Calculated properties

We ran r2SCAN on LiSn2 in P4/mmm and found that its volume is 23.0 Å³ per atom.
We ran r2SCAN on Cs$_{2}$LiS$_{4}$V in Fddd and found that its volume is 30.8 Å³ per atom. As measured, it has a volume of 29.98 Å³/atom (diffraction).
We ran r2SCAN on K3AsS4 in R3c and found that its volume is 28.2 Å³ per atom.
We ran r2SCAN on fcc Sn (no spin) and found that its volume is 27.3 Å³ per atom. As measured, Sn (I41/amd) has a volume of 27.05 Å³/atom (diffraction).
We ran r2SCAN on Be$_{4}$La$_{5}$Mg$_{2}$Si$_{6}$ in Pmmm and found that its volume is 20.8 Å³ per atom.
When Be$_{2}$Hf in P6$_{3}$/mmc is calculated with r2SCAN, the volume is 13.1 Å³ per atom.
When In$_{2}$Mg$_{2}$S$_{4}$Se in P$\bar{3}$m1 is calculated with optB86b-vdW, the volume is 23.1 Å³ per atom.
When TlAgTe in Pnma is calculated with r2SCAN, the volume is 28.5 Å³ per atom. Measurements on TlAgTe (Pnma) find a volume of 27.44 Å³/atom (diffraction).
We ran r2SCAN on Hf$_{2}$O$_{5}$Sn in Amm2 and found that its volume is 14.1 Å³ per atom.
We ran r2SCAN on B$_{2}$Ir$_{3}$La in P6/mmm and found that its volume is 13.9 Å³ per atom. In experiments on it, the volume is 13.82 Å³/atom (diffraction).
We ran r²SCAN+D4 on ordered NBr$_{0.5}$Cl$_{0.5}$ in Imma and found that its volume is 29.2 Å³ per atom.
We ran r²SCAN+rVV10 on OSb$_{2}$Sr$_{4}$ in I4mm and found that its volume is 30.2 Å³ per atom.
We ran r²SCAN+rVV10 on Ca2Ti2P2H in I4/mmm and found that its volume is 16.9 Å³ per atom.
We ran r2SCAN on CuNiSiSr in R3m and found that its volume is 18.9 Å³ per atom.
We ran r²SCAN+rVV10 on Rh$_{3}$Te$_{4}$ in Cmce and found that its volume is 22.1 Å³ per atom.
When BaKO$_{6}$Sb$_{2}$ in Fm$\bar{3}$m is calculated with r2SCAN, the volume is 13.9 Å³ per atom.
When H$_{3}$IrYb in Pm$\bar{3}$m is calculated with r2SCAN, the volume is 9.8 Å³ per atom.
We ran r2SCAN on BaBe$_{2}$O$_{4}$Zn in P$\bar{6}$2c and found that its volume is 12.1 Å³ per atom.
We ran r2SCAN on In$_{5}$LiMg in P4/mmm and found that its volume is 23.8 Å³ per atom.
We ran r2SCAN on AuBeS$_{3}$Sc in P3m1 and found that its volume is 19.5 Å³ per atom.
We ran r²SCAN+rVV10 on BaHgI$_{2}$ in Fm$\bar{3}$m and found that its volume is 37.4 Å³ per atom.
When Al(SeH)Se in Pma2 is calculated with r²SCAN+D4, the volume is 21.9 Å³ per atom.
We ran LDA on O$_{5}$Sc$_{2}$Zr in P$\bar{1}$ and found that its volume is 11.2 Å³ per atom.
When HfNF in Pbcm is calculated with HSE06, the volume is 12.6 Å³ per atom.
When KOTl in R3m is calculated with r²SCAN+rVV10, the volume is 21.7 Å³ per atom. Experiment gives KOTl (C2/m) a volume of 23.41 Å³/atom (diffraction).
We ran r2SCAN on stannite CdCu$_{2}$GeS$_{4}$ and found that its volume is 19.8 Å³ per atom. As measured, CdCu2GeS4 (Pmn21) has a volume of 19.85 Å³/atom (diffraction).
We ran r2SCAN on Mn2NH in P-3m1 and found that its volume is 8.5 Å³ per atom.
We ran r²SCAN+rVV10 on BaN$_{2}$ in I4/mmm and found that its volume is 18.3 Å³ per atom. Measurements on BaN2 (C2/c) find a volume of 18.39 Å³/atom (295 K, diffraction).
When K2Ge2O3 in R-3m is calculated with r²SCAN+rVV10, the volume is 18.0 Å³ per atom.
We ran r2SCAN on triclinic Rb2NbO3(OH) in P1 and found that its volume is 15.7 Å³ per atom.
We ran PBEsol on AuLiSb in F$\bar{4}$3m and found that its volume is 20.7 Å³ per atom.
We ran r2SCAN on BaIn$_{2}$PbTl in I$\bar{4}$m2 and found that its volume is 32.6 Å³ per atom.